Q: What does r2SCAN+rVV10 give for zincblende MgS?
A: The ρ_calc is 2.08 g cm⁻³, the energy relative to the most stable decomposition products is 58 meV per atom and the E_coh is 4.09 eV atom⁻¹.
In the lab, MgS (Fm-3m) shows a density of 2.68 g/cm³ (pycnometry) and a cohesive energy of 4.04 eV per atom (with the zero-point energy taken out).

Task: estimate the DFT-r2SCAN result for BaCuScTe3 (Cmcm).
Answer: ρ_calc 5.88 g cm⁻³, energy relative to the most stable decomposition products -23 meV per atom and E_coh 4.16 eV atom⁻¹